First-principles data

1. TiSiC$_{2}$ in P-4m2: GGA-PBE bulk modulus 184 GPa
2. CsCl-type YMg: r²SCAN bulk modulus 44 GPa; vs experimental value: bulk modulus 42 GPa (Voigt average from measured stiffnesses)
3. BGaP$_{2}$ in R3m: PET-OMat-S (machine-learned potential) bulk modulus 104 GPa
4. SrBi$_{2}$O$_{6}$ in P-31m: GGA-PBEsol bulk modulus 80 GPa
5. CaPd$_{2}$Ge$_{2}$ in I4/mmm: PET-OMAD-S (machine-learned potential) bulk modulus 92 GPa
6. B1 RbF, at p = 3 GPa: GGA-PBE bulk modulus 39 GPa; vs experimental value: RbF (NaCl structure, Fm-3m) at ambient pressure: bulk modulus 26.2 GPa (298 K, adiabatic)
7. MgZnSSe in P3m1: GGA-PBEsol bulk modulus 60 GPa
8. ScMg in Pm-3m, lattice fixed to that of ScAg: PET-MAD-S 1.6 (machine-learned potential) bulk modulus 80 GPa
9. Mg$_{3}$Bi$_{2}$ in P-3m1, lattice fixed to that of Mg$_{3}$Sb$_{2}$: DFT-LDA bulk modulus 58 GPa; vs experimental value: unstrained Mg3Bi2 (trigonal CaAl2Si2-type, P-3m1): bulk modulus 37 GPa (300 K, equation of state fit to powder XRD)
10. diamond (C), at p = 9 GPa: GGA-PBE bulk modulus 466 GPa; vs experimental value: C (diamond, Fd-3m) at ambient pressure: bulk modulus 443 GPa
11. ScC$_{2}$ in P6/mmm: GGA-PBEsol bulk modulus 260 GPa
12. B$_{2}$PSb in R3m, under uniaxial strain of +3% in the [0001] direction: GGA-PBEsol bulk modulus 116 GPa